[DFT (PBEsol)] Au2 Ge1 Zn1 (space group Fm-3m) (remark: without LO-TO splitting): ω_max(Γ) = 113 cm-1
[DFT (PBEsol)] Mg1 Ti2 (space group I4/mmm) (remark: without LO-TO splitting): ω_max(Γ) = 286 cm-1
[MACE-MPA-0 (machine-learned potential)] Ag1 Sc4 Zn1 (space group P4/mmm) (remark: without LO-TO splitting): ω_max(Γ) = 170 cm-1
[HSE06 hybrid DFT] CuAuSn (space group I4/mmm), +4.5% uniaxial strain along [110] (remark: without LO-TO splitting): ω_max(Γ) = 171 cm-1
[DFT (PBEsol)] N1 Pd1 V2 (space group R-3m) (remark: without LO-TO splitting): ω_max(Γ) = 668 cm-1
[HSE03] platinum diantimonide (PtSb2) (space group Fm-3m) (remark: without LO-TO splitting): ω_max(Γ) = 130 cm-1 [lab value: PtSb2 (Pa-3): highest zone-centre phonon = 202 cm⁻¹ (single crystal, 295 K, far-infrared reflectivity)]
[PET-OMat-S (machine-learned potential)] ordered Sn0.5Si0.5S2 (space group I-4) (remark: without LO-TO splitting): ω_max(Γ) = 510 cm-1
[PET-MAD-S 1.6 (machine-learned potential)] As1 Br5 I1 In1 Na2 (space group P1) (remark: without LO-TO splitting): ω_max(Γ) = 181 cm-1
[DFT (PBEsol)] Cd1 Mg2 S2 Se1 (space group R3m) (remark: without LO-TO splitting): ω_max(Γ) = 336 cm-1
[DFT (PBEsol)] Al2 Fe1 Rh3 (space group P4/mmm), +3% strain applied along the [100] axis (remark: without LO-TO splitting): ω_max(Γ) = 371 cm-1
[DFT (PBEsol)] ordered AlP0.4As0.6 (space group I-4m2) (remark: without LO-TO splitting): ω_max(Γ) = 440 cm-1
[rVV10] Bi4 S1 Se3 Te2 (space group R3m) (remark: without LO-TO splitting): ω_max(Γ) = 204 cm-1
[PBEsol+D3] Bi1 F5 N2 (space group Immm) (remark: doubtful: it relaxed to a cell whose proportions differ from the given one's by over 8%; without LO-TO splitting): ω_max(Γ) = 2311 cm-1
[HSE06 hybrid DFT] Ba1 In2 O2 (space group I4_1/amd), in the unit cell of BaAu2O2 (remark: without LO-TO splitting): ω_max(Γ) = 472 cm-1
[HISS] Sn3Ge2Si3 (space group P3m1) (remark: without LO-TO splitting): ω_max(Γ) = 395 cm-1
[DFT (PBEsol)] sodium telluride (Na2Te) (space group P4/nmm) (remark: without LO-TO splitting): ω_max(Γ) = 208 cm-1
[GAM] Pb2AlTaO6 (space group Fm-3m), at 1.5 GPa (remark: without LO-TO splitting): ω_max(Γ) = 774 cm-1
[MACE-MPA-0 (machine-learned potential)] Ir1 Ni1 Sr1 Zn1 (space group R3m) (remark: without LO-TO splitting): ω_max(Γ) = 209 cm-1
[DFT (PBEsol)] ZrNbMoPd (space group F-43m) (remark: without LO-TO splitting): ω_max(Γ) = 209 cm-1
[HSE06 hybrid DFT] A15 V3Ir, (111) biaxial strain, ε = +2.4% (remark: without LO-TO splitting): ω_max(Γ) = 310 cm-1
[SevenNet-l3i5 (machine-learned potential)] lithium hexafluoroplumbate (Li2PbF6) (space group P-31m) (remark: without LO-TO splitting): ω_max(Γ) = 489 cm-1
[r2SCAN meta-GGA] In2Ga2Al3P7 (space group R3m) (remark: without LO-TO splitting): ω_max(Γ) = 468 cm-1
[MACE-MPA-0 (machine-learned potential)] Ag2 Eu1 Ga1 Ge1 (space group I4mm) (remark: without LO-TO splitting): ω_max(Γ) = 200 cm-1
[DFT (PBEsol)] Ag2 Cd1 S4 Si1 (space group I-42m) (remark: without LO-TO splitting): ω_max(Γ) = 497 cm-1
[r2SCAN meta-GGA] Hf2Ti2O (space group P4/mmm), -1% uniaxial strain along [110] (remark: without LO-TO splitting): ω_max(Γ) = 480 cm-1
[DFT (PBEsol)] RbAlTe2 (space group C2/c) (remark: without LO-TO splitting): ω_max(Γ) = 352 cm-1
[DFT (PBEsol)] Fe2 Ni1 W1 (space group P4/mmm) (remark: without LO-TO splitting): ω_max(Γ) = 267 cm-1
[HSE06 hybrid DFT] Mo1 N1 Zr2 (space group Immm) (remark: without LO-TO splitting): ω_max(Γ) = 734 cm-1
[EAM (force field)] Au5 W1 (space group R32) (remark: without LO-TO splitting): ω_max(Γ) = 125 cm-1
[HSE06 hybrid DFT] Al1 O4 W1 (space group C2/m) (remark: without LO-TO splitting): ω_max(Γ) = 909 cm-1
[r2SCAN meta-GGA] Au3 H3 La3 P2 Sb1 (space group R3) (remark: without LO-TO splitting): ω_max(Γ) = 1217 cm-1
[SevenNet-0 (machine-learned potential)] N4 Ru1 Ti1 V2 (space group P-3m1) (remark: without LO-TO splitting): ω_max(Γ) = 680 cm-1